First-principles data

Calculations on In2BAlN4 (space group I-4) (under biaxial strain of -2% in the (001) plane) with r2SCAN meta-GGA yield an E_strained − E_unstrained of 7.696 meV atom⁻¹ and an average in-plane stress (tensile positive) of -5.695 GPa. With DFT (PBEsol), we obtain for ordered Ta0.5Nb0.5NiAl2 (space group Cm) (under 5 GPa) a N(E) within ~0.2 eV of E_F of 0.750 states/eV per atom. With PBE+D3(BJ), we obtain for rock-salt NaCl (space group Fm-3m) an average high-frequency dielectric constant of 2.535, a n_avg (long-wavelength limit, mean over directions) of 1.592 and a birefringence Δn (n_e − n_o) of 0.000. Experiment gives it an electronic permittivity of 2.25 (table mostly at 300 K) and a refractive index of 1.54 (rock salt, at 2000 nm). Calculations on Hg6PBi (space group P-6m2) with DFT-LDA yield a theoretical electronic band gap of 0.0 eV. With r2SCAN+rVV10, we obtain for AlV2O4 (space group Fd-3m) (started as Imma) (remark: not the ground state) a V/N of 10 Å3/atom. As measured, it has a volume of 9.82 Å³/atom (diffraction). With GFN1-xTB (tight binding), we obtain for TiPt3S6Se2 (space group P3m1) (+2.4% (0001) biaxial strain, out-of-plane dimension fixed) a N(E) within ~0.4 eV of E_F of 0.583 states/eV per atom, an E_strained − E_unstrained of 8.916 meV atom⁻¹ and an average in-plane stress (tensile positive) of 3.484 GPa. Calculations on L10 AuAg (under biaxial strain of +0.5% in the (100) plane) with LDA (VWN) yield a N(E) within ~0.2 eV of E_F of 0.249 states/eV per atom and a Fermi velocity averaged over the Fermi surface of 11.39 10⁵ m/s. Calculations on GaBN2 (space group P-62m) (under 0.5 GPa) with GLLB-SC yield a theoretical electronic band gap of 4.8 eV. Calculations on Zr3CN2 (space group C2/m) (uniaxial [100] strain of +3%, laterally clamped) with SevenNet-l3i5 (machine-learned potential) yield an E_strained − E_unstrained of 12.89 meV atom⁻¹ and a uniaxial stress σ (positive in tension) of 10.49 GPa. With rev-vdW-DF2, we obtain for Ge2SbScO5 (space group P3m1) a V/N of 15 Å3/atom. With r2SCAN meta-GGA, we obtain for CaSnO2 (space group P4mm) a Hill-averaged shear modulus G_H of 13.54 GPa, a Hill-averaged Young's modulus of 36.22 GPa, a second-order elastic constant C11 of 86.63 GPa, a second-order elastic constant C12 of 77.03 GPa and a second-order elastic constant C13 of 17.44 GPa. Calculations on GeSi2N4 (space group Imma) (under biaxial strain of -0.8% in the (001) plane) with SevenNet-l3i5 (machine-learned potential) yield a V/N of 9 Å3/atom. With LDA (VWN), we obtain for ZnGeO2 (space group P4mm) (at 1 GPa) a theoretical electronic band gap of 1.4 eV. Calculations on ordered Sc2Se1.5Te1.5 (space group Pm) with PBE+D3(BJ) yield a N(E) within ~0.4 eV of E_F of 0.119 states/eV per atom. Calculations on Cd2Be3S4Te (space group R3m) with PET-OMat-S (machine-learned potential) yield a Hill-averaged shear modulus G_H of 25.22 GPa, a Hill-averaged Young's modulus of 66.28 GPa, a second-order elastic constant C11 of 79.00 GPa, a second-order elastic constant C12 of 37.16 GPa, a second-order elastic constant C13 of 44.77 GPa and a second-order elastic constant C33 of 150.2 GPa. Calculations on LiH2N (space group P4_2/ncm) with HSEsol yield a theoretical electronic band gap of 4.9 eV. With DFT (PBEsol), we obtain for In2AuP3 (space group P3m1) a bulk modulus B of 74 GPa. Calculations on HfSnO4 (space group Cmmm) (under 2.5 GPa) with GLLB-SC yield a theoretical smallest direct gap of 5.011 eV. Calculations on ordered TlCuCl1.5Br1.5 (space group Cm) with SCAN yield a N(E) within ~0.2 eV of E_F of 0.585 states/eV per atom. With DFT (PBE), we obtain for PbSnSTe (space group R3m) a ΔH_f of -0.4 eV/atom. With WC, we obtain for MgMnGe (space group P4/nmm) (-2.25% [001] uniaxial strain) a N(E) within ~0.2 eV of E_F of 0.585 states/eV per atom, a spin polarisation of the electronic states near the Fermi level of -24.80 % and a maximum site-projected spin moment of 2.064 μ_B. When unstrained MgMnGe (P4/nmm) is measured, the ordered moment is 3.3 μB (powder, for Mn, 2 K, neutron diffraction). Calculations on GaB4P5 (space group Cm) (under biaxial strain of +2.4% in the (001) plane) with GFN1-xTB (tight binding) yield a conduction-band effective mass of 0.09 m₀. With vdW-DF-C09, we obtain for SnNF (space group F-43m) (remark: doubtful) a Hill-averaged shear modulus G_H of 67.82 GPa, a Hill-averaged Young's modulus of 175.1 GPa, a second-order elastic constant C11 of 322.2 GPa, a second-order elastic constant C12 of 48.55 GPa, a second-order elastic constant C44 of 40.64 GPa and a ν (Hill average) of 0.291. With DFT (PBE), we obtain for ordered Ba0.5Ca0.5ZrO3 (space group Amm2) a ΔH_f of -3.2 eV/atom.